TASK run on Ti2Cr (I4/mmm), +3% biaxial strain in the (001) plane, other dimensions held finished: DOS within ~0.2 eV of EF = 1.494 states/eV per atom, average Fermi velocity = 2.548 10⁵ m/s
DFT (LDA) run on Ta2Al3Y3O14 (C2) (remark: doubtful: it includes the strain energy of another functional's geometry) finished: formation enthalpy = -3.4 eV per atom
hybrid DFT (HSE06) run on Zn2AuYGe (I4mm), constrained to the CaAuZn2Ge lattice finished: DOS within ~0.2 eV of EF = 0.293 states/eV per atom
r²SCAN+rVV10 run on NiRbCsC2 (P-6m2) (remark: doubtful) finished: orientationally averaged effective hole mass (harmonic average) = 0.733 m₀
SevenNet-0 (machine-learned potential) run on Ni4VMg3 (R-3m) (remark: without LO-TO splitting) finished: highest-frequency Γ mode without LO–TO splitting = 309 cm-1
DFT (r2SCAN) run on TaHf5 (P-62m) finished: mass per unit volume = 13.75 g/cm3, average nearest-neighbour interatomic distance = 3.067 Å, lattice constant a = 5.466 Å, c = 5.010 Å, mean distance between the hafnium site and the 12 closest atoms = 3.131 Å
PBE0 run on ordered Cd0.25Zn0.75O (P-4m2), ε_biax = -2.25% in the (001) plane, all other strains zero finished: theoretical minimum direct energy gap = 2.530 eV, median optical transition energy = 9.926 eV; vs lab value: Cd0.25Zn0.75O (alloy, P63mc): band gap = 2.46 eV (film, near-band-edge luminescence)
MACE-MPA-0 (machine-learned potential) run on hcp Ni (P6_3/mmc), ε_biax = -3% in the (10-10) plane, all other strains zero (remark: without LO-TO splitting) finished: highest-frequency Γ mode without LO–TO splitting = 336 cm-1
SCAN run on AlRhIrMg (F-43m) finished: average volume per atom = 13 A^3/atom
DFT (r2SCAN) run on AlTi2N MAX phase, +0.8% axial strain in the [0001] direction finished: DOS within ~0.2 eV of EF = 0.456 states/eV per atom, E(ε) − E(0) = 0.695 meV/atom, σ_uniaxial (tensile > 0) = 2.122 GPa
DFT (r2SCAN) run on Pb3Ag7 (C2/m), at a pressure of 10 GPa finished: DOS within ~0.2 eV of EF = 0.277 states/eV per atom
hybrid DFT (HSE06) run on ordered Cd0.4Hg0.4Zn0.2Se0.6S0.4 (Cm), biaxially strained by -1% in the (100) plane finished: theoretical band gap Eg = 1.0 eV
vdW-DF2 run on V5Ta (P-3m1) finished: DOS within ~0.2 eV of EF = 1.696 states/eV per atom
r²SCAN+D3(BJ) run on XeC2O4F2 (C2/m), at a pressure of 1.5 GPa finished: average volume per atom = 15 A^3/atom
SOGGA run on CoFePd2 (Imm2), constrained to the Mn2FeCo lattice finished: theoretical band gap Eg = 0.0 eV
DFT (r2SCAN) run on CuKC2 (P4/mmm) finished: formation enthalpy = 0.2 eV per atom
Stillinger-Weber (force field) run on ordered Hg0.25Cd0.75S0.25Te0.75 (R3m) finished: single-crystal elastic constant C44 = 19.27 GPa, isotropic Poisson ratio (VRH) = 0.301, longitudinal acoustic velocity (polycrystalline average) = 3.451 km s⁻¹, S-wave velocity of the polycrystalline material = 1.840 km s⁻¹, elastic Debye temperature θD = 193.9 K
SevenNet-0 (machine-learned potential) run on Al4B2As5Sb (P3m1), constrained to the Ga4B2As5Sb lattice finished: shear modulus (VRH average) = 27.00 GPa, polycrystalline Young's modulus (Hill) = 71.74 GPa, single-crystal elastic constant C11 = 99.27 GPa, single-crystal elastic constant C12 = 44.82 GPa, single-crystal elastic constant C13 = 49.42 GPa, single-crystal elastic constant C33 = 155.3 GPa
PBEsol+DMFT run on CoRh8 (I4/mmm), at a pressure of 8 GPa finished: largest lasting magnetic moment of any d shell in the paramagnetic regime = 0.626 Bohr magnetons, largest instantaneous d-shell moment m_inst = 1.657 Bohr magnetons, quasiparticle mass enhancement 1/Z = 1.339
HSEsol run on MgEu2H6 (P-3m1) finished: magnetic moment = 1.6 μ_B/atom
hybrid DFT (HSE06) run on LiLa2FeO6 (R-3), -0.75% uniaxial strain along [0001] (remark: not the ground state) finished: electron effective mass m* = 1.58 m₀
DFT-PBEsol run on CuPt12Re3 (P4/mmm) finished: single-crystal elastic constant C33 = 399.1 GPa, single-crystal elastic constant C44 = 136.8 GPa, isotropic Poisson ratio (VRH) = 0.335, longitudinal acoustic velocity (polycrystalline average) = 4.617 km s⁻¹, S-wave velocity of the polycrystalline material = 2.299 km s⁻¹, elastic Debye temperature θD = 313.6 K
DFT-PBEsol run on CaSbO3 (C2/m) (remark: without LO-TO splitting) finished: highest-frequency Γ mode without LO–TO splitting = 606 cm-1
DFT-PBEsol run on WZ InAs, biaxially strained by +1.6% in the (10-10) plane finished: E(ε) − E(0) = 4.075 meV/atom, half-trace of the in-plane stress tensor (compression negative) = 1.616 GPa